DFT results

At the DFT (PBE) level, Eu₂SiS₄ in No. 11 shows a formation energy from the elements of -1.5 eV per atom. According to DFT (r2SCAN), Hf₇Ge₃O₂₀ in No. 50 has a density of 9.23 g cm⁻³, an E_compound − E_competing phases of 18 meV/atom and an atomisation energy per atom of 6.97 eV per atom. At the DFT (r2SCAN) level, CoFe₇LaBa in No. 164 shows a density of 6.34 g cm⁻³, an E_compound − E_competing phases of 76 meV/atom, an atomisation energy per atom of 4.31 eV per atom and a density of states at the Fermi level of 0.81 per eV per atom. At the r2SCAN+U level, Mn₃SrO₄ in No. 31 shows a density of 4.41 g cm⁻³ and an E_compound − E_competing phases of 35 meV/atom. According to DFT (PBE), TbMg8 in P-3m1 (no spin) has a formation energy from the elements of 0.0 eV per atom. According to HSE06 under pressure (with r2SCAN's cells and pressures), Sr₇Cs₃₄S₂₄ in No. 1 has a HSE06 volume deformation potential of the minimum direct band gap of -1.98 eV. According to DFT (PBE), Ir₃Cr in No. 221 (non-spin-polarized) has a bulk modulus B of 332 GPa. At the r2SCAN+rVV10 level, TlTe in No. 189 shows a volume of 39 Å³/atom. In experiments on TlTe (I4/mcm), the volume is 32.37 Å³/atom (diffraction). At the r2SCAN+rVV10 level, P₈Cl in No. 12 shows a shear elastic modulus of 18 GPa and a Young's modulus of elasticity of 44 GPa. According to r2SCAN+U, Cs3Mo2Br9 in P-3m1 has a volume of 35 Å³/atom. Experimentally, Cs3Mo2Br9 (P63/mmc) has a volume of 33.06 Å³/atom (diffraction). According to DFT (PBE), U2GeN2 in P-3m1 has a density of 11.11 g cm⁻³, an E_compound − E_competing phases of 33 meV/atom, an atomisation energy per atom of 6.39 eV per atom and a density of states at the Fermi level of 1.55 per eV per atom. According to DFT (r2SCAN), Ca2NiGe6 in C2/m has a volume of 20 Å³/atom. According to DFT (r2SCAN), Tm4Y2S9 in P-1 (remark: 4f levels left out) has a theoretical Eg (direct) of 2.72 eV. According to DFT (r2SCAN), TaBeGe in P63/mmc has a volume of 13 Å³/atom. According to PBE0, CuMn₂Ti₂O₁₀H₄ in No. 14 has a formation energy from the elements of -1.9 eV per atom. According to r2SCANh, MnRb₂Cl₅ in No. 123 has a volume of 31 Å³/atom. At the DFT (r2SCAN) level, Cs2HgSn in Cmcm shows a density of 5.20 g cm⁻³, an E_compound − E_competing phases of -16 meV/atom and an atomisation energy per atom of 1.62 eV per atom. At the DFT (PBE) level, cubic double perovskite BiYBa₂O₆ shows a formation energy from the elements of -2.4 eV per atom. At the hybrid DFT (HSE06) level, Cd3SiO5 in P4/nmm shows a theoretical Eg (direct) of 2.52 eV. According to DFT (r2SCAN), NiAgSr₃O₅ in No. 44 has a net magnetization of 0.0 Bohr magnetons per atom. According to optB86b-vdW, RbSbO₃ in No. 148 has a theoretical bandgap of 2.7 eV. According to DFT (r2SCAN), AlRh₂Sc in No. 225 has a bulk modulus of 180 GPa, a shear elastic modulus of 96 GPa and a Young's modulus of elasticity of 244 GPa. At the r2SCAN+rVV10 level, Cs₃Si₂Cl₁₁ in No. 111 shows a theoretical Eg (direct) of 4.03 eV. At the DFT (PBE) level, La₃BaO₄Cl₄ in No. 99 shows a theoretical bandgap of 0.0 eV.